Computed values

Q: What does HSE06+D3 give for C16H4F6P2O2 in P-1 (remark: doubtful: two programs disagree under rVV10)?
A: The hole mass (harmonic mean over directions) is 2.536 m_e.

Task: estimate the LDA result for AsSeBr in P3m1.
Answer: onset of strong absorption (10 per μm) 1.474 eV, reflectance at 589 nm 44.82 %, refractive index at 589 nm 4.775, extinction coefficient at 589 nm 1.124, refractive index at 193 nm 0.852 and extinction coefficient at 193 nm 1.553

Q: What does PBEsol+DMFT give for CsTlRuCl$_6$ in F$\bar{4}$3m?
A: The calculated band gap is 0.7 eV.

Task: estimate the LDA result for FeNi$_2$Ge in Fm$\bar{3}$m.
Answer: formation energy -0.1 eV/atom
Experiment gives FeNi2Ge (alloy, Pm-3m) a formation enthalpy of -103.2 kJ/mol (high-temperature direct reaction calorimetry).

Q: What does r2SCAN give for 8H-ZnS (-2.4% biaxial strain in the (11-20) plane)?
A: The volume is 19 Å³/atom.
In experiments on unstrained ZnS (8-layer polytype, P63mc), the volume is 19.71 Å³/atom (diffraction).

Q: What does vdW-DF-C09 give for YCo2Si2 in I4/mmm (at 20 GPa)?
A: The volume is 13 Å³/atom.

Q: What does HSE06 give for CuGaO$_2$ in Pna2$_1$ (-1.6% biaxial strain in the (010) plane)?
A: The calculated band gap is 1.0 eV.
Experiment gives unstrained CuGaO2 (Pna21) a band gap of 1.47 eV (powder, diffuse reflectance absorption edge).

Q: What does PBEsol give for TiNb$_2$Ir$_4$Al in R$\bar{3}$m?
A: The formation energy is -0.6 eV/atom.

Task: estimate the MACE-MPA-0 (machine-learned potential) result for CuHg2GaTe4 in I-4.
Answer: elastic constant C44 22.62 GPa, Poisson's ratio (Hill average) 0.320, longitudinal speed of sound in a polycrystal 2.990 km/s, transverse speed of sound in a polycrystal 1.539 km/s and elastic Debye temperature 160.7 K

Task: estimate the r2SCAN result for C$_3$H$_9$Br$_2$IS in C2/c.
Answer: lowest optical phonon at the zone centre (negative if imaginary) 10.91 cm⁻¹

Task: estimate the MACE-MPA-0+D3(BJ) (machine-learned potential) result for alpha-CF4 in C2/c.
Answer: volume 15 Å³/atom
As measured, CF4 (C2/c) has a volume of 13.28 Å³/atom (diffraction).

Task: estimate the HSE06 result for Sc$_3$Ir$_2$Cd$_3$ in P$\bar{6}$2m.
Answer: elastic constant C33 177.8 GPa, elastic constant C44 43.81 GPa, Poisson's ratio (Hill average) 0.310, longitudinal speed of sound in a polycrystal 4.261 km/s, transverse speed of sound in a polycrystal 2.235 km/s and elastic Debye temperature 276.3 K